tetragonal RbNa<sub>2</sub>NbO<sub>4</sub> (space group I-42m, #121) | LDA | m<sub>e</sub>* 0.65 m₀
Au2Cu2InSn (space group I4mm) | r2SCAN | density of states within about 0.2 eV of the Fermi energy 0.278 states/eV per atom
cubic BaScO<sub>3</sub> (space group Pm-3m, #221) | mBEEF | calculated band gap 0.00 eV
rhombohedral In<sub>3</sub>AlAsSb<sub>3</sub> (space group R3m, #160) | PBEsol (remark: without LO-TO splitting) | highest-frequency Γ mode without LO–TO splitting 310 1/cm
hexagonal Hf<sub>2</sub>N<sub>2</sub>Se (space group P6<sub>3</sub>/mmc, #194) | PET-OMat-S (machine-learned potential) | B<sub>0</sub> 163 GPa
Nb3In (space group Pm-3n), at 6 GPa | HSE06 | V/N 17.9 Å3/atom [experimental value: Nb3In (Pm-3n) at ambient pressure: volume 18.64 Å³/atom (diffraction)]
ScAuO2 (space group P63/mmc), +1% biaxial strain in the (0001) plane | PBEsol | calculated band gap 1.97 eV
CaPtMnSi2 (space group I-4m2) | HSE06 | density of states within about 0.2 eV of the Fermi energy 0.327 states/eV per atom | spin polarization near the Fermi level 25.76 % | highest spin magnetic moment among all atomic sites 4.019 μ_B
orthorhombic YRuCu (space group Imma, #74) | PBEsol | density of states within about 0.2 eV of the Fermi energy 0.625 states/eV per atom | Voigt–Reuss–Hill shear modulus 51.46 GPa | modulus of elasticity (Hill average) 137.9 GPa | isotropic Poisson ratio (VRH) 0.340 | polycrystalline longitudinal elastic wave velocity v<sub>l</sub> 4.999 km s⁻¹ | aggregate shear-wave velocity V<sub>S</sub> 2.463 km s⁻¹
rhombohedral ScNaSSe (space group R3m, #160) | HSE06 | calculated E<sub>g</sub>^dir 3.270 eV
rhombohedral InGa<sub>3</sub>Al<sub>3</sub>As<sub>7</sub> (space group R3m, #160) | PBEsol | formation energy -0.33 eV atom⁻¹
orthorhombic CuSiS<sub>3</sub> (space group Pmma, #51) | rVV10 | density of states within about 0.4 eV of the Fermi energy 0.377 states/eV per atom | Voigt–Reuss–Hill shear modulus 12.99 GPa | modulus of elasticity (Hill average) 34.26 GPa | max. Γ phonon freq. (computed cell) 512.8 1/cm | isotropic Poisson ratio (VRH) 0.319
tetragonal Ta<sub>4</sub>AlW<sub>5</sub> (space group P4/mmm, #123), +1% biaxial strain parallel to (001) | OFR2 | V/N 16.5 Å3/atom
monoclinic Na<sub>2</sub>CaCl<sub>4</sub> (space group C2/m, #12) | HSE06 (remark: doubtful) | hole eff. mass (directional harmonic avg.) 3.952 m₀
In2Al4N3As3 (space group P3m1) | r2SCAN | V/N 18.0 Å3/atom
tetragonal Y<sub>4</sub>AgZn (space group P4/mmm, #123) | PBEsol | B<sub>0</sub> 55 GPa
hexagonal zinc metatitanate, +0.75% strain applied along the [0001] axis | LDA | calculated E<sub>g</sub>^dir 2.982 eV [experimental value: unstrained ZnTiO3 (R-3): band gap 3.1 eV]
CdNbPd2 (space group P4/mmm) | BEEF-vdW | V/N 17.3 Å3/atom
tetragonal RhCdAuZn<sub>3</sub> (space group I4/mmm, #139) | rev-vdW-DF2 | density of states within about 0.4 eV of the Fermi energy 0.294 states/eV per atom
orthorhombic In<sub>2</sub>BiSbS<sub>6</sub> (space group Pmn2<sub>1</sub>, #31) | AM05 (remark: doubtful) | hole eff. mass (directional harmonic avg.) 1.256 m₀
RhAg (space group Pm-3m) | r2SCAN | V/N 15.7 Å3/atom
Cu3Au-type Pt<sub>3</sub>Sn | MACE-MPA-0 (machine-learned potential) | lowest q = 0 optical phonon frequency ν<sub>opt</sub> (minus sign if imaginary) 81.45 1/cm
CuSn2As3 (space group Cc) | r²SCAN+SOC | V/N 25.6 Å3/atom
Nb3AsP2 (space group P-6m2) | PBEsol | ρλ figure of merit for basal-plane transport 53.77 10⁻¹⁶ Ω m² | (ρλ)_c 34.26 10⁻¹⁶ Ω m² | isotropic Poisson ratio (VRH) 0.246 | polycrystalline longitudinal elastic wave velocity v<sub>l</sub> 6.954 km s⁻¹ | aggregate shear-wave velocity V<sub>S</sub> 4.036 km s⁻¹ | Debye temperature from elastic constants 528.3 K
monoclinic lanthanum ditelluride (space group C2/m, #12) | r2SCAN | crystallographic density D<sub>x</sub> 5.832 g/cm3 | avg. NN distance r<sub>NN</sub> 3.122 Å | unit cell dimension a 9.143 Å | unit-cell parameter b 5.805 Å | lattice parameter c 8.597 Å | conventional-cell β 100.4 degrees [experimental value: LaTe2 (Fe2As structure, P4/nmm): density 6.82 g/cm³]
Al2B5N6P (space group R3m), +3% biaxial strain in the (0001) plane, other dimensions held | HSE06 | calculated band gap 0.82 eV
orthorhombic Zr<sub>6</sub>Cr<sub>3</sub>NiIr<sub>2</sub> (space group Cmmm, #65) | TM | magnetic moment 0.27 μB/atom
monoclinic AIS (space group C2/m, #12) | PBEsol (remark: doubtful: it relaxed to a cell whose proportions differ from the given one's by over 8%) | V/N 23.6 Å3/atom [experimental value: AgInS2 (R-3m): volume 19.76 Å³/atom (diffraction)]
CaTi2Ir2 (space group I4/mmm) | MACE-MPA-0 (machine-learned potential) | V/N 19.6 Å3/atom
Mg2Pb4S3Se3 (space group Cm) | MACE-MPA-0 (machine-learned potential) | Voigt–Reuss–Hill shear modulus 22.21 GPa | modulus of elasticity (Hill average) 58.22 GPa | isotropic Poisson ratio (VRH) 0.311 | polycrystalline longitudinal elastic wave velocity v<sub>l</sub> 3.510 km s⁻¹ | aggregate shear-wave velocity V<sub>S</sub> 1.839 km s⁻¹ | Debye temperature from elastic constants 208.0 K
tetragonal Ag<sub>2</sub>ZnSiS<sub>4</sub> (space group I-4, #82) | HSE06 | V/N 21.1 Å3/atom
rhombohedral VMoO<sub>2</sub> (space group R-3m, #166) | AM05 (remark: without LO-TO splitting) | highest-frequency Γ mode without LO–TO splitting 629 1/cm